Simulation summary

Crystal  Symmetry  lab value  Method  Remark  Result
Zn3Ru  No. 139  -  r2SCAN  -  magnetic moment per atom 0.12 Bohr magnetons per atom
TiBaO3  No. 108  TiBaO3 (P4mm): highest zone-centre phonon = 515 cm⁻¹ (single crystal, Raman)  r2SCAN  without LO-TO splitting  ω_max(Γ) 758 1/cm
Tl2BaTiSe4  I-42m  -  r2SCAN  -  calculated band-gap energy 1.91 eV
InNb4Ti  No. 65  -  PBEsol  -  cell volume per atom 17.8 A^3/atom
NaSrBiI2  P4/nmm  -  r2SCAN, for the best-conducting or the mean polarisation  -  lowest plasmon resonance energy (max-conductivity or avg. polarization) 2.22 eV
NaLaGeI6  P312  -  r2SCAN+rVV10  -  formation enthalpy -1.19 eV atom⁻¹
TaTe4  No. 124  -  r2SCAN, from the Fermi surface  -  average unscreened plasma frequency 2.37 eV
PtAsS  No. 198  -  r2SCAN  -  hyperbolic bandwidth 0.00 eV; CIELAB chroma C*_ab 8; perceptual lightness L* 66; color coordinate a* -6; b* (yellowness/blueness) -6; minimum plasma frequency over polarization directions 3.15 eV